hexagonal CdTe
functional: optB88-vdW
elastic constant C33: 63.87 GPa
elastic constant C44: 10.17 GPa
Poisson's ratio (Hill average): 0.353
longitudinal speed of sound in a polycrystal: 3.129 km/s
transverse speed of sound in a polycrystal: 1.492 km/s
elastic Debye temperature: 150.5 K
expt.: CdTe (F-43m): Debye temperature = 162 K; CdTe (zincblende, F-43m): Poisson's ratio = 0.41, longitudinal speed of sound = 3.35 km/s, transverse speed of sound = 1.7 km/s (300 K)

BaWP$_2$O$_8$ (C2/m)
functional: WC
remark: doubtful
density of states within about 0.4 eV of the Fermi level: 0.521 states/eV per atom

inverse spinel MgGa$_2$O$_4$ (Imma)
functional: MACE-MPA-0 (machine-learned potential)
bulk modulus: 167 GPa
expt.: MgGa2O4 (spinel, Fd-3m): bulk modulus = 192 GPa (single crystal, 298 K, derived from measured elastic stiffnesses)

Na$_4$FeO$_3$ (Cc), ε_[001] = -1%, uniaxial
functional: r2SCAN
remark: doubtful
hole mass (harmonic mean over directions): 2.845 m_e

SrSnBr$_4$ (P4/nmm), under 2 GPa
functional: optB88-vdW
calculated band gap: 2.07 eV

anatase HfO2 (I41/amd), +2.4% shear strain between [110] and [001]
functional: PBEsol
lowest optical phonon at the zone centre (negative if imaginary): 117.0 cm⁻¹
mean electronic relative permittivity: 4.141
expt.: unstrained HfO2 (phase not stated): electronic permittivity = 4 (refractive index squared)

BN (F$\bar{4}$3m)
functional: PBEsol
volume: 5.9 Å³ per atom
expt.: volume = 5.91 Å³/atom (diffraction)

SnGeO$_4$ (P321), at the lattice parameters of SnSiO$_4$
functional: WC
calculated band gap: 2.43 eV

Cr3C2N (P-62m)
functional: PBE
remark: doubtful
lattice constant a: 4.678 Å
lattice constant c: 2.595 Å
density: 6.551 g/cm³
mean distance to the nearest neighbour: 2.025 Å
shortest distance from Cr to its first shell of neighbours: 2.021 Å
longest distance from Cr to its first shell of neighbours: 2.032 Å

LiBiO$_3$ (R3c)
functional: SevenNet-l3i5 (machine-learned potential)
volume: 12.3 Å³ per atom

CdHgZnSe$_3$ (Imm2), at the lattice parameters of CdHgZnS$_3$
functional: HSE06
calculated band gap: 1.51 eV

YInN$_2$ (R$\bar{3}$m), at the lattice parameters of ScInN$_2$
functional: PBE
electron effective mass: 0.35 electron masses